Q: What does r2SCAN give for a sheet of GeTe?
A: The ionization potential is 4.28 eV.

Q: What does PBE+D3(BJ) give for TlInSe3 in R3m?
A: The volume is 25.0 Å³ per atom.

Task: estimate the LDA result for Ti4CN3 in No. 12.
Answer: density of states within about 0.2 eV of the Fermi level 0.381 states/eV per atom

Task: estimate the PBEsol result for ordered Mg0.2Zn0.8O in No. 119.
Answer: hole mass (harmonic mean over directions) 0.600 m_e

Task: estimate the r2SCAN result for potassium lithium tantalum oxide (KLiTa2O6) in No. 155.
Answer: volume 12.0 Å³ per atom

Task: estimate the PET-OMat-S (machine-learned potential) result for hexagonal YAlO3 (+3% isotropic strain within the (11-20) plane).
Answer: volume 12.4 Å³ per atom
In the lab, unstrained YAlO3 (P63/mmc) shows a volume of 12.34 Å³/atom (diffraction).

Task: estimate the SevenNet-0 (machine-learned potential) result for SnGeSeS3 in No. 1 (-1.5% axial strain in the [001] direction).
Answer: volume 28.6 Å³ per atom

Task: estimate the PBEsol result for Ca3AsPO8 in No. 160 (+3% axial strain in the [11-20] direction) (remark: doubtful).
Answer: hole mass (harmonic mean over directions) 2.617 m_e